First-principles data

Cd6S5Se (C222) by AM05 -> volume 25.7 Å³ per atom
Au6Sn2Bi (C2/c) by PBEsol -> volume 21.4 Å³ per atom
Zr3Rh2PdAlIn2 (Amm2) by r2SCAN -> volume 18.5 Å³ per atom
Nb2Ni3Al (P63/mmc) by BEEF-vdW -> volume 13.7 Å³ per atom
Sc2ZrNiAu2Al3 (Amm2) by PET-OMat-S (machine-learned potential) -> volume 17.8 Å³ per atom
SrCuInS3 (Cmcm) by PBEsol -> volume 20.2 Å³ per atom
Al5P3Sb2 (Imm2) by r2SCAN -> volume 23.7 Å³ per atom
Zn2Si2PSbAs2 (C2) by PBEsol+D3(BJ) -> volume 21.7 Å³ per atom
Mg2MnI4Br2 (C2/m) by r2SCAN+rVV10 -> volume 31.9 Å³ per atom
La4Pd2Ag5 (P2/m) by PET-MAD-S 1.6 (machine-learned potential) -> volume 25.1 Å³ per atom
Sc5HfZn6 (Cmmm) by PET-OMat-S (machine-learned potential) -> volume 18.7 Å³ per atom
Ta5WRu6 (Immm) by r2SCAN -> volume 15.6 Å³ per atom
Ge2BiSb3Te8 (Pm) by r2SCAN+rVV10 -> volume 31.5 Å³ per atom
Zr3Rh2PdAl2In (Amm2) by PBEsol -> volume 17.5 Å³ per atom
Tl3Sb2AsTe6 (C2/m) by PBEsol (remark: doubtful: it relaxed to a cell whose proportions differ from the given one's by over 8%) -> volume 31.4 Å³ per atom
RhZnBi4 (P4/mmm) by optB88-vdW -> volume 28.6 Å³ per atom
Hg3STe2 (Cmc21) by PET-OMat-S+D3(BJ) (machine-learned potential) -> volume 31.8 Å³ per atom
Ga3AlSeTe5 (Cm) by r2SCAN+rVV10 -> volume 30.5 Å³ per atom
CaZn2Sn2 (I4/mmm) by r2SCAN -> volume 23.3 Å³ per atom
LaPt4Al3 (C2/m) by r2SCAN -> volume 17.7 Å³ per atom
hexagonal Tb2O3 by r2SCAN -> volume 13.8 Å³ per atom [lab value: Tb2O3 (C2/m): volume 14.19 Å³/atom (diffraction)]
LiTbSe2 (R-3m) by PBEsol -> volume 22.4 Å³ per atom
InAl2PSb2 (Imm2) by HSE06 -> volume 27.8 Å³ per atom
Cd8Zn2S2Te5Se3 (C2) by r2SCAN -> volume 29.8 Å³ per atom